Computed values

rhombohedral Mg4PtSi2 [R-3m]
functional: PET-MAD-S 1.6 (machine-learned potential)
atomic volume: 20.2 Å³/atom

rhombohedral CsRb2Ag3Sb2 [R-3m]
functional: r²SCAN
average electron effective mass: 0.33 m₀

orthorhombic Zn6Se4TeS [C222]
functional: PBEsol
hole effective mass (harmonic mean over directions): 0.252 m₀
Voigt–Reuss–Hill shear modulus: 28.46 GPa
VRH-averaged elastic modulus E: 74.11 GPa
Γ-point frequency of the computational cell's topmost phonon branch: 293.5 1/cm
enthalpy of mixing ΔH_mix from the I-4m2 end members Zn3Se2Te and Zn3Se2S: 3.361 meV per atom
ν_VRH: 0.302

tetragonal InAl2P2Sb [I-4m2], (100)-oriented surface, 4.1 Å thick film
functional: PBEsol
calculated bandgap energy: 1.37 eV

Zr6PtPd [I4/mmm], (100) surface, 11.7 Å film
functional: r2SCAN+D3(BJ)-ATM
work function: 3.79 eV

monoclinic PdSnSe4 [P2_1/c]
functional: r²SCAN
average DOS within approximately ±0.4 eV of the Fermi level: 0.417 states/eV per atom

NbCo5 [F-43m]
functional: HISS
remark: doubtful: the cells may be in different spin or electronic states, so their differences needn't come from the stated change
average DOS within approximately ±0.4 eV of the Fermi level: 0.406 states/eV per atom
DOS spin polarization near E_F: -13.74 %
maximum local spin moment: 2.017 Bohr magnetons

tetragonal Np2Rh2In [P4/mbm], (100)-oriented surface, 3.7 Å thick film
functional: r²SCAN
average DOS within approximately ±0.2 eV of the Fermi level: 0.651 states/eV per atom
DOS spin polarization near E_F: 8.45 %
maximum local spin moment: 3.619 Bohr magnetons

ZnSnSbBi [R3m], (11-20) surface, 4.5 Å film
functional: r²SCAN
VBM depth below vacuum: 4.79 eV

MgRh2Al [Fm-3m]
functional: r2SCAN+D3(BJ)-ATM+SOC
remark: doubtful
average DOS within approximately ±0.4 eV of the Fermi level: 0.321 states/eV per atom

monoclinic Ga6Te5Se [Cm], 2D sheet, layer number N = 1
functional: HSE06+D3
calculated bandgap energy: 2.17 eV

La2Ni2GeSi [P4mm], Zn substituting for Si, 1 in 4
functional: PBEsol
energy of substitution: 1.20 eV

tetragonal Y5InSe4 [I4/m], (001)-oriented surface, 8.7 Å thick film
functional: HSE06
remark: doubtful: it includes the strain energy of another functional's geometry
specific surface energy: 0.59 J/m^2

trigonal TaPt2S3Se3 [P3m1], neutral antisite S on the Se sublattice (site 2 of 3), 36-atom host supercell
functional: rVV10
average DOS within approximately ±0.4 eV of the Fermi level: 0.288 states/eV per atom

MgZr3Co2 [P4/mmm], (110) surface, 8.6 Å film
functional: EAM (force field)
specific surface energy: 1.71 J/m^2

trigonal Hf5ZrC2N4 [P-3m1], neutral Hf-site vacancy (site 1 of 3), 36-atom host supercell
functional: HSE06
average DOS within approximately ±0.4 eV of the Fermi level: 0.153 states/eV per atom

Ba2TaN3 [C2/c], (001) surface, 19.7 Å film
functional: PBEsol
EA: 1.90 eV

tetragonal Ta2CuAl5 [P4/mmm], neutral Al-site vacancy (next to 6 Al, 2 Cu and 4 Ta), 32-atom host supercell
functional: HSE06
average DOS within approximately ±0.4 eV of the Fermi level: 0.328 states/eV per atom

tetragonal Y2Pd5Si2 [P4/mmm], neutral Ar interstitial, vs. pure elements, 36 atoms/cell
functional: HSE06
remark: doubtful: it includes the strain energy of another functional's geometry
defect formation energy: 7.96 eV

cubic TiNiCuZn [F-43m], Cd on the Cu site, sublattice concentration 1/8
functional: PBEsol
average DOS within approximately ±0.4 eV of the Fermi level: 0.697 states/eV per atom

titania-II, Rh on the Ti site, sublattice concentration 1/8
functional: MS-B86bl
remark: doubtful
calculated largest spacing between adjacent energy levels near the Fermi level: 1.333 eV
experiment: TiO2 (Pbcn): band gap = 3.18 eV (powder, nanostructure, valence-loss EELS and UV-VIS diffuse reflectance)

tetragonal Nb2MoSi2 [P4/mbm], Cr on the Mo site, sublattice concentration 1/6
functional: r²SCAN
energy of substitution: 0.38 eV

Sb5Se5S2 [C2/m], (100) surface, 13.1 Å film
functional: r²SCAN
remark: doubtful
work function: 4.40 eV

orthorhombic Pd2Al [Pnma]
functional: HSE12s
average DOS within approximately ±0.4 eV of the Fermi level: 0.284 states/eV per atom